We ran MACE-MPA-0 (machine-learned potential) on Ti5CN4 (C2/m) (-1% biaxial strain in the (001) plane) and found that its volume is 9.5 Å^3/atom.
We ran PET-OMAD-S (machine-learned potential) on Pt4GeSi3 (Pm) and found that its volume is 15.2 Å^3/atom.
When PbSnCl4 (R-3m) is calculated with r²SCAN+rVV10, the volume is 29.4 Å^3/atom.
We ran GFN1-xTB (tight binding) on InGaN2 (P3m1) and found that its volume is 15.0 Å^3/atom.
We ran GFN1-xTB (tight binding) on InAl2P3 (P3m1) and found that its volume is 23.1 Å^3/atom.
Experimentally, unstrained TiO2 (P42/mnm) has a volume of 10.41 Å³/atom (diffraction). We ran Buckingham (force field) on TiO2(B) (C2/m) (-1% biaxial strain in the (001) plane) and found that its volume is 11.8 Å^3/atom.
We ran r²SCAN on ScY2InO6 (R3) and found that its volume is 13.3 Å^3/atom.
We ran r²SCAN on MgHgSe2 (P3m1) (-2.25% uniaxial strain along [1-100]) and found that its volume is 27.7 Å^3/atom.
As measured, unstrained GaAs (F-43m) has a volume of 22.59 Å³/atom (diffraction). When wurtzite gallium(III) arsenide (P63mc) (+1.5% biaxial strain in the (0001) plane) is calculated with PBEsol+D3, the volume is 23.2 Å^3/atom.
We ran PET-OMat-S (machine-learned potential) on beta-lithium aluminide and found that its volume is 15.9 Å^3/atom.
As measured, unstrained As2Se3 (C2/m) has a volume of 23.13 Å³/atom (diffraction). When arsenic selenide (C2/m) (+2% uniaxial strain along [001]) is calculated with CHGNet 0.3.0+D3(BJ) (machine-learned potential) (remark: doubtful: it relaxed to a cell whose proportions differ from the given one's by over 8%), the volume is 22.8 Å^3/atom.
We ran PET-OMat-S (machine-learned potential) on Zn2SeTe (P-4m2) and found that its volume is 26.6 Å^3/atom.